crystal  symmetry  functional  result  experiment
pyrite-type NiSe2  Pa-3  r2SCAN+D3  a-axis length 5.982 angstrom  a = 5.95 Å (pyrite type)
Zn2P2S6  C2/m  vdW-DF3-opt2  a-axis length 5.957 angstrom; unit cell dimension b 10.316 angstrom; c lattice constant 6.699 angstrom; unit-cell angle β 107.13 deg  a = 5.97 Å (on the paper's own axes)
B1 SrO  -  DFT (PBEsol)  a-axis length 5.122 angstrom  a = 5.156 Å (cubic)
PtAs2  Pa-3  r2SCAN0  a-axis length 5.954 angstrom  a = 5.975 Å (cubic pyrite, powder X-ray diffraction refinement)
HoPt2  Fd-3m  BEEF-vdW  a-axis length 7.707 angstrom  a = 7.591 Å (diffraction)
RbAg2SbS4  P3221  revPBE+D3  a-axis length 6.579 angstrom; c lattice constant 16.497 angstrom  a = 6.63, c = 16.7 Å (crystal structure determination)
Rb2CuVS4  Fddd  vdW-DF3-opt2  a-axis length 5.410 angstrom; unit cell dimension b 13.156 angstrom; c lattice constant 23.063 angstrom  a = 5.448, b = 13.31, c = 23.431 Å (293 K, diffraction, on the paper's own axes)
ZrIrSn  P-62c  r2SCANh  a-axis length 7.326 angstrom; c lattice constant 7.386 angstrom  a = 7.321, c = 7.322 Å (single crystal, single-crystal X-ray diffraction)
antifluorite Li2Te  -  LAK  a-axis length 6.615 angstrom  a = 6.5 Å (fluorite, X-ray diffraction)
CeCo3B2  P6/mmm  rVV10  a-axis length 5.071 angstrom; c lattice constant 3.038 angstrom  a = 5.057 Å (298 K)
jadarite (NaLiHSiB3O8)  -  optB88-vdW  a-axis length 6.753 angstrom; unit cell dimension b 13.845 angstrom; c lattice constant 7.675 angstrom; unit-cell angle β 124.05 deg  -
Cs2Hg3I8  Cm  optB86b-vdW  a-axis length 7.372 angstrom; unit cell dimension b 21.878 angstrom; c lattice constant 7.648 angstrom; unit-cell angle β 110.56 deg  -
KH3Se2O6  Pbcn  vdW-DF3-opt2  a-axis length 15.920 angstrom; unit cell dimension b 6.146 angstrom; c lattice constant 6.280 angstrom  -
Cs3Sb2I9  P-3m1  B3LYP  a-axis length 8.906 angstrom; c lattice constant 10.964 angstrom  a = 8.407, c = 10.399 Å (layered polymorph, 300 K, powder XRD)
RbH2PO4  I-42d  HSE06+D3  a-axis length 7.487 angstrom; c lattice constant 7.214 angstrom  a = 7.586, c = 7.254 Å (paraelectric tetragonal, 150 K, 5 K above Curie temperature, neutron diffraction)
D022 NbAl3  -  PBE+D3  a-axis length 3.806 angstrom; c lattice constant 8.521 angstrom  a = 3.841, c = 8.641 Å
Tl-2212 (Tl2Ba2CaCu2O8)  -  optB88-vdW  a-axis length 3.866 angstrom; c lattice constant 30.013 angstrom  a = 3.85, c = 29.318 Å (Tl2212)
hashemite (BaCrO4)  -  revTPSS  a-axis length 9.120 angstrom; unit cell dimension b 5.526 angstrom; c lattice constant 7.349 angstrom  a = 9.103, b = 5.526, c = 7.337 Å (diffraction, on the paper's own axes)
C54 TiSi2  Fddd  DFT-LDA  a-axis length 4.725 angstrom; unit cell dimension b 8.124 angstrom; c lattice constant 8.439 angstrom  a = 4.8, b = 8.268, c = 8.552 Å (diffraction, on the paper's own axes)
beta-alumina (NaAl11O17)  -  revPBE  a-axis length 5.683 angstrom; c lattice constant 22.931 angstrom  a = 5.584, c = 22.45 Å (β-alumina)
CsErZnSe3  Cmcm  PBE0  a-axis length 4.139 angstrom; unit cell dimension b 16.142 angstrom; c lattice constant 10.900 angstrom  a = 4.117, b = 15.816, c = 10.857 Å (153 K, diffraction, on the paper's own axes)
LiSrAl3N4  P-1  B3LYP  a-axis length 5.869 angstrom; unit cell dimension b 7.509 angstrom; c lattice constant 9.956 angstrom; α 83.80 deg; unit-cell angle β 76.90 deg; γ 79.64 deg  -
chalcopyrite CuGaSe2  I-42d  r2SCAN+D3  a-axis length 5.577 angstrom; c lattice constant 11.036 angstrom  a = 5.6 Å (experimental value quoted from Hahn et al.)
Sr(NO3)2  Pa-3  B3LYP  a-axis length 7.923 angstrom  a = 7.78 Å (293 K)